DFT results

Experimentally, unstrained Sb2Te3 (R-3m) has a volume of 31.24 Å³/atom (diffraction). TM predicts that Sb2Te3 in R-3c (-2% uniaxial strain along [1-100]) has a cell volume per atom of 35.4 Å3/atom.
rVV10 gives orthorhombic CS2 in Cmce a cell volume per atom of 24.8 Å3/atom.
PBEsol gives monoclinic Zr4HfTaMo2C8 in C2/m (ε_biax = -2% in the (001) plane) a cell volume per atom of 11.4 Å3/atom.
PBEsol predicts that orthorhombic Mo2Co3Al in Cmmm has a cell volume per atom of 12.2 Å3/atom.
PBEsol predicts that hexagonal Pb3Si3N8 in P-6 (ε_biax = +0.8% in the (0001) plane) has a cell volume per atom of 13.9 Å3/atom.
optB88-vdW gives Hf2AlC MAX phase in P63/mmc a cell volume per atom of 16.5 Å3/atom.
GAM gives hexagonal HfNi6Ge6 in P6/mmm a cell volume per atom of 13.1 Å3/atom.
In the lab, unstrained CuZn (Pm-3m) shows a volume of 12.77 Å³/atom (diffraction). LDA gives beta-brass (CuZn) in Pm-3m (+1.5% biaxial strain in the (111) plane) a cell volume per atom of 12.0 Å3/atom.
r²SCAN predicts that tetragonal Fe7Pt in I4/mmm has a cell volume per atom of 12.3 Å3/atom.
As measured, unstrained TaS2 (P63/mmc) has a volume of 19.18 Å³/atom (diffraction). optB88-vdW gives 2H-TaS2 in P6_3/mmc (uniaxial strain ε = +1.2% along [1-100]) a cell volume per atom of 19.7 Å3/atom.
MACE-MPA-0 (machine-learned potential) gives tetragonal Rb5AgO2Se in P4/mmm a cell volume per atom of 33.2 Å3/atom.
PBEsol gives tetragonal PtNi4 in I4/m (ε_biax = +1.6% in the (001) plane) a cell volume per atom of 11.5 Å3/atom.
PBEsol gives orthorhombic In2Se in Fmm2 (at p = 6 GPa) a cell volume per atom of 21.8 Å3/atom.
TM predicts that Rh3PtAl4 in R-3m has a cell volume per atom of 13.4 Å3/atom.
PBEsol gives orthorhombic CrMn2Ir3 in Amm2 a cell volume per atom of 12.4 Å3/atom.
optB88-vdW gives Sc3SnN2 in P63/mmc a cell volume per atom of 15.0 Å3/atom.